Simulation summary

[HSE06 hybrid DFT] tetragonal Na6SbP (I4_1/amd): volume = 23.5 Å3/atom
[HSE06 hybrid DFT] tetragonal BiY2N (P4/nmm): calculated band gap = 0.00 eV
[r2SCAN meta-GGA] monoclinic Au2Pt8PdNb4 (Cm): total magnetic moment per atom = 0.00 μ_B/atom
[r2SCAN meta-GGA] UZr2C3 (C2/m): total magnetic moment per atom = 0.00 μ_B/atom
[DFT (PBEsol)] K3LaIrO6 (R-3c): elastic shear modulus = 26 GPa, Young's modulus = 66 GPa
[HSEsol] CsTbTeCl2 (Pnma) (remark: 4f moments left out): total magnetic moment per atom = 0.00 μ_B/atom
[r2SCAN meta-GGA] monoclinic nickel trialuminide (NiAl3) (C2/m): heat of formation = -0.38 eV per atom; vs measured: NiAl3 (Pnma): formation enthalpy -150.6 kJ/mol
[HSE06 hybrid DFT] orthorhombic Ga4Sb2O9 (Pbam): calculated band gap = 4.05 eV
[r2SCAN meta-GGA] orthorhombic Ti24Li11N36(102) surface (Pmmm): vacuum work function = 4.83 eV
[r2SCAN+rVV10] AcCu (P63/mmc): volume = 29.9 Å3/atom
[r2SCAN meta-GGA] Pd7IrS8 (P-4): calculated minimum direct band gap = 0.20 eV
[r2SCAN meta-GGA] α-Sn2Pd, neutral Pd monovacancy: total magnetic moment difference (cell with one vacancy minus perfect cell) = 0.00 Bohr magnetons
[r2SCAN+rVV10] triclinic GaPb5Cs6Br18(012) surface (P-1) (remark: perhaps lowered by a distortion): surface energy γ = 0.25 J/m²
[RPBE] monoclinic V3NbO10 (P2_1), compare: mixture: GGA-RPBE atomic volume = 16.86 Å3/atom, RPBE formation energy = -2.311 eV per atom
[r2SCAN+rVV10] cubic HfFeTe (F-43m): total magnetic moment per atom = 0.00 μ_B/atom
[r2SCAN meta-GGA] Ra7Ba25O32 (P-6m2): elastic shear modulus = 29 GPa, Young's modulus = 76 GPa
[r2SCAN meta-GGA] orthorhombic Ga3CoNb6 (Amm2): volume = 16.5 Å3/atom
[r2SCAN meta-GGA] Nb12InSnSi4C6 (P-6): calculated band gap = 0.00 eV
[r2SCAN meta-GGA] rhombohedral PtNi3Mg2(0001) surface (R-3m): surface energy γ = 1.71 J/m²
[r2SCAN+rVV10] tetragonal Al2CuLiTe4(101) surface (I-4): surface energy γ = 0.51 J/m²
[HSE06 hybrid DFT] MgBeTe2 (I-42d): heat of formation = -0.73 eV per atom
[r2SCAN+rVV10] hexagonal molybdenum tetraboride (MoB4) (P6_3/mmc): total magnetic moment per atom = 0.00 μ_B/atom
[HSEsol] monoclinic Ca3HgO6 (C2): total magnetic moment per atom = 0.00 μ_B/atom
[r2SCAN meta-GGA] monoclinic Al4AuNa3Si8O24 (P2): ρ_calc = 3.99 g/cm^3, energy relative to competing phases = 57 meV/atom, atomization energy per atom = 6.03 eV per atom
[r2SCAN meta-GGA] tetragonal ZrTe2O6(001) surface (P4_12_12): E_ads(H2O) = -0.75 eV
[HSE06 hybrid DFT] 2H-vanadium(IV) sulfide: calculated band gap = 0.71 eV
[r2SCAN meta-GGA] GaTe (R3m): volume = 31.9 Å3/atom; vs measured: GaTe (C2/m): volume 29.94 Å³/atom (diffraction)
[r2SCAN meta-GGA] Zr7Ni2As8 (Pm), (10-2) surface, no spin: surface energy γ = 1.14 J/m²
[HSE06 hybrid DFT] Sr3Lu(BO3)3 (P1): calculated band gap = 5.86 eV
[r2SCAN meta-GGA] cubic germanium(II) sulfide (GeS) (P2_13): heat of formation = -0.22 eV per atom; vs measured: GeS (orthorhombic, Pnma): formation enthalpy -69 kJ/mol
[r2SCAN meta-GGA] Co4Ge (R-3m): ρ_calc = 9.03 g/cm^3, energy relative to competing phases = 46 meV/atom, atomization energy per atom = 4.55 eV per atom, total DOS at the Fermi energy = 0.78 per eV per atom
[r2SCAN+rVV10] tetragonal Na2BH4Br (I4_1/a): volume = 12.9 Å3/atom